As measured, RbBr (Fm-3m) has a zone-centre TO phonon of 88 cm⁻¹ (infrared reflectivity oscillator fit). When rock-salt RbBr (space group Fm-3m, No. 225) is calculated with PBE+D3, the TO phonon at Γ is 87.6 cm⁻¹.
As measured, MnS2 (Pa-3) has a volume of 18.76 Å³/atom (diffraction). We ran LDA on hauerite (MnS2) and found that its volume is 13 Å³/atom.
When Ba3V2O8 (space group R-3m) is calculated with optB86b-vdW, the formation energy is -3.1 eV/atom.
In the lab, Mo2BC (Cmcm) shows a Young's modulus of 460 GPa (orthorhombic). We ran revTPSS on Mo2BC (space group Cmcm, No. 63) and found that its isotropic shear modulus is 201 GPa, its isotropic Young's modulus is 502 GPa, its isotropic Poisson's ratio is 0.252, its elastic constant C11 is 559 GPa, its elastic constant C12 is 212 GPa and its elastic constant C13 is 235 GPa.
We ran HSE06 on BaSm2Ti4O12 (space group Pm, No. 6) and found that its volume is 12 Å³/atom.
When K2SO4 (space group Pnma, No. 62) is calculated with r²SCAN (remark: the highest polar mode's), the TO phonon at Γ is 1150 cm⁻¹.
In experiments on Tl2Cu2SnS4 (Ibam), the volume is 22.58 Å³/atom (175 K, diffraction). When Tl2Cu2SnS4 (space group Ibam, No. 72) is calculated with SCAN, the volume is 23 Å³/atom.
In experiments on PbCuAsS3 (Pmn21), the static permittivity is 40 (seligmannite, 295 K, at 2 GHz). When PbCuAsS3 (space group Pmn21, No. 31) is calculated with LDA, the static dielectric constant is 23.
Experimentally, MoPt (Pmma) has a = 4.475, b = 2.729, c = 4.914 Å (on the paper's own axes). When MoPt (space group Pmma) is calculated with GGA-PBEsol, the lattice constant a is 4.455 Å, the lattice constant b is 2.719 Å and the lattice constant c is 4.913 Å.
In the lab, Ga2Sn2S5 (orthorhombic) shows a band gap of 2.02 eV. We ran r2SCANh on Ga2Sn2S5 (space group Pna21, No. 33) and found that its calculated band gap is 2.5 eV.
Experimentally, Ba2InSbSe5 (Cmc21) has a volume of 29.56 Å³/atom (153 K, diffraction). When Ba2InSbSe5 (space group Cmc21, No. 36) is calculated with LDA, the volume is 28 Å³/atom.
When Ce6Si4S17 (space group P-1, No. 2) is calculated with r2SCAN+D3, the formation energy is -1.7 eV/atom.
In experiments on YbS (Fm-3m), the zone-centre TO phonon is 203 cm⁻¹ (77 K, IR). When rock-salt YbS is calculated with HSEsol, the TO phonon at Γ is 196 cm⁻¹.
Experiment gives V2O5 (Pmmn) a band gap of 2.17 eV. We ran GLLB-SC on α-V2O5 (geometry: r2SCAN-rVV10) and found that its calculated band gap is 3.2 eV.
We ran G0W0 from PBE on Ba3InS4Cl (space group I4/mcm, No. 140) (geometry: r2SCAN-rVV10) and found that its calculated least direct gap is 4.42 eV.
Experiment gives CaMoO4 (I41/a) a bulk modulus of 81.5 GPa (single crystal, 298 K, Reuss value from single-crystal elastic constants). When scheelite-type CaMoO4 (space group I41/a, No. 88) is calculated with r2SCAN0, the bulk modulus is 87 GPa.